First-principles data

We ran MACE-MPA-0 (machine-learned potential) on Ag$_3$AuO$_2$ in R$\bar{3}$m and found that its lowest optical phonon frequency at Γ (imaginary shown as negative) is 11.86 cm-1.

When Zr$_4$SiGe$_7$ in Cm is calculated with PBEsol, the calculated band-gap energy is 0.0 eV.

We ran r²SCAN on Li3Ga in Fm-3m and found that its D(E) averaged from about 0.2 eV below to about 0.2 eV above E$_F$ is 0.375 states/eV per atom and its average Fermi velocity is 8.586 10⁵ m/s.

When YCuOTe in P4/nmm (lattice fixed to that of LaCuOTe) is calculated with r²SCAN, the nearest-neighbor distance averaged over all atoms is 2.504 angstrom and the mean distance d$_{avg}$ of the 4 nearest atoms from the Y site is 2.312 angstrom.

We ran MACE-MPA-0 (machine-learned potential) on BaCdAu2Zn in F222 and found that its average volume per atom is 25 A^3/atom.

When Ga$_2$HfSb$_2$Ti in Imma is calculated with PBEsol, the D(E) averaged from about 0.4 eV below to about 0.4 eV above E$_F$ is 0.746 states/eV per atom, the Voigt–Reuss–Hill shear modulus is 48.87 GPa, the E$_{Hill}$ is 125.9 GPa, the highest Gamma-point phonon wavenumber of the calculated cell is 232.8 cm-1, the TiGaSb–HfGaSb mixing energy (P4/nmm endmembers as reference) is 14.73 meV atom⁻¹ and the VRH Poisson's ratio is 0.288.

When AgBiSCl$_2$ in Cmcm is calculated with LDA, the enthalpy of formation is -0.8 eV atom⁻¹.

When LuGeNO$_2$ in Imma is calculated with PBEsol, the effective mass of electrons is 0.78 m0.

When SnTaNbO$_6$ in Cm (under biaxial strain of +1% in the (001) plane) is calculated with HSE06 (remark: doubtful: two programs disagree under PBEsol), the d$_{max}$ from Sn to its first coordination shell is 2.960 angstrom.

We ran r²SCAN on TiS in P-6m2 and found that its average volume per atom is 15 A^3/atom. In experiments on TiS (R-3m), the volume is 14.86 Å³/atom (diffraction).

We ran r²SCAN on BaPdAgCd in R3m and found that its bulk resistivity × MFP, basal plane is 14.90 10⁻¹⁶ Ω m² and its (ρλ)_c is 31.51 10⁻¹⁶ Ω m².

When Ru7Pt in P-6m2 is calculated with PBEsol, the D(E) averaged from about 0.2 eV below to about 0.2 eV above E$_F$ is 0.842 states/eV per atom, the Voigt–Reuss–Hill shear modulus is 181.4 GPa, the E$_{Hill}$ is 461.5 GPa, the C11 is 597.2 GPa, the C12 is 216.5 GPa and the C13 is 191.7 GPa.